[vdW-DF] niobium tungsten selenide (NbW3Se8) (Imm2), Sb substitutional on W (Sb_W) (site 1 of 2), site fraction 1/6 (remark: doubtful: it includes the strain energy of another functional's geometry): substitution energy = 2.93 eV
[rVV10] WTaSe2Te2 (P3m1), neutral Ta-site vacancy (V_Ta) (next to 3 Se and 3 Te), 36-atom simulation cell, with respect to the elemental phases: formation energy = 2.31 eV
[rev-vdW-DF2] Pt3TeSe2S3 (Cm): density of states within about 0.4 eV of the Fermi level = 0.255 states/eV per atom, energy of mixing from Pt3TeS5 and Pt3TeSe5 in the Cm structure = -2.528 meV/atom
[r²SCAN+D3(BJ)-ATM] Ca2ScCu9 intermetallic (C2/m), (100)-oriented surface, 8.2-Å-thick slab: surface energy = 1.30 J/m2
[r²SCAN+D3(BJ)-ATM] Pt3TiS3Se5 (Cm): calculated widest gap near the Fermi level = 0.370 eV, calculated gap between filled and empty levels = 0.370 eV
[r2SCAN meta-GGA] yttrium nitride (Y4N3) (Pm-3m): density of states within about 0.4 eV of the Fermi level = 0.338 states/eV per atom
[r2SCAN meta-GGA] CrCo3 intermetallic (P4/mmm), neutral Co-site vacancy (V_Co) (next to 8 Co and 4 Cr), supercell size: 32 atoms: mean outward shift of the defect site's first shell of neighbours = -0.025 Å, largest shift of a host atom = 0.043 Å
[r²SCAN+SOC] LaScPd2Ga2 (P-3m1), (10-10) surface, 7.7 Å film: surface energy = 1.37 J/m2
[DFT (PBEsol)] BiCaS2Cl (C2/m): transverse speed of sound in a polycrystal = 1.994 km/s, elastic Debye temperature = 223.9 K
[AM05] antiperovskite SnCa3O: volume = 22.0 Å³/atom; vs expt.: volume 22.59 Å³/atom (diffraction)
[DFT (PBEsol)] Pt6Ba2GeAs (R-3m): bulk modulus = 121 GPa
[HISS] Pt2Ag intermetallic (P-3m1), (10-11)-oriented surface, 13.6-Å-thick slab: density of states within about 0.2 eV of the Fermi level = 0.602 states/eV per atom
[DFT (PBEsol)] Sn2Ge2SeTe3 (R3m), Bi substitutional on Ge (Bi_Ge) (next to 3 Se and 3 Te), site fraction 1/8: lattice constant a = 4.269 Å, lattice constant c = 42.42 Å, mean distance from the doped site to its 6 nearest neighbours = 3.050 Å, change in volume per atom = 1.364 %
[r2SCAN meta-GGA] Sr3Au4Al2 intermetallic (C2/m), Ag substitutional on Au (Ag_Au) (3-fold site), site fraction 1/12: substitution energy = 1.09 eV
[DFT (PBEsol)] HfZrCN (I-4m2), (100) surface, 4.6 Å film: surface energy = 1.88 J/m2
[HSE06 hybrid DFT] yttrium nickel boride (YNi5B2) (Immm): density of states within about 0.4 eV of the Fermi level = 0.327 states/eV per atom
[HSE06 hybrid DFT] LuLiSTe(11-20) slab (P3m1), 6.1-Å-thick slab: ionization energy = 5.47 eV
[DFT (PBEsol)] V2SiN2S2(11-20) slab (P-6m2), 7.5-Å-thick slab: calculated band gap = 0.00 eV
[PET-OMAD-S (machine-learned potential)] TlIn3Cu2Cl4Br4 (Amm2): formation energy = -0.68 eV/atom
[HISS] strontium calcium oxide (SrCaO4) (C2): calculated widest gap near the Fermi level = 6.215 eV, calculated gap between filled and empty levels = 6.215 eV
[r2SCAN meta-GGA] Sc3Zn2In intermetallic (P4/mmm), (101)-oriented surface, 9.5-Å-thick slab: work function = 3.64 eV
[HSE06 hybrid DFT] cadmium oxide (CdO) (Pmmn), neutral Cd-site vacancy (V_Cd) (site 2 of 2), supercell size: 24 atoms (remark: doubtful: a hybrid seldom loses a moment, so this one has probably kept a false state from its start): calculated widest gap near the Fermi level = 0.671 eV, calculated gap between filled and empty levels = 0.244 eV, net spin moment of the cell = 0.000 μB, largest spin moment on one atom = 0.431 μB; vs expt.: undoped CdO (Fm-3m): optical gap 2.5 eV
[DFT (PBEsol)] Cu2ZnSnS4 (Pmn21), Br substituting for S (site 1 of 3), 1 in 16: net spin moment of the cell = 0.926 μB, largest spin moment on one atom = 0.133 μB
[DFT (PBEsol)] Ti2Rh2ZnCu intermetallic (C2/m) (remark: doubtful: the cell and its end members may not have kept one structure): energy of mixing from TiRhZn and TiRhCu in the Cmcm structure = -6.262 meV/atom
[r2SCAN meta-GGA] Ti4Ru5Sn (P4/mmm): calculated band gap = 0.00 eV
[mBEEF] hafnium aluminum nitride (Hf6AlN) (R-3), (11-20)-oriented surface, 8.3-Å-thick slab (remark: doubtful: it includes the strain energy of another functional's geometry): surface energy = 2.01 J/m2
[r2SCAN meta-GGA] CaAg4P2 (P42/mnm), (001) surface, 8.2 Å film: calculated band gap = 0.00 eV
[HSE06 hybrid DFT] indium gold antimonide (InAu2Sb) (Pm), neutral Au-site vacancy (V_Au) (next to 2 Au, 4 In and 2 Sb), supercell size: 32 atoms: density of states within about 0.4 eV of the Fermi level = 0.344 states/eV per atom
[sX-LDA] yttrium gold silicide (Y2AuSi2) (P4/mbm), (100)-oriented surface, 13.6-Å-thick slab: calculated band gap = 0.00 eV
[HSE12] Rh2NiSn (Fm-3m): calculated band gap = 0.00 eV
[r2SCAN meta-GGA] Rh3Cu intermetallic (P-6m2), (11-20)-oriented surface, 6.7-Å-thick slab: surface energy = 2.38 J/m2
[DFT (PBEsol)] HfPdZn2 intermetallic (F-43m): density of states within about 0.4 eV of the Fermi level = 0.402 states/eV per atom